Simulation summary

We ran r²SCAN+U on manganous oxide in P6₃/m and found that its volume per atom is 16.0 Å^3/atom. As measured, MnO (Fm-3m) has a volume of 10.97 Å³/atom (diffraction).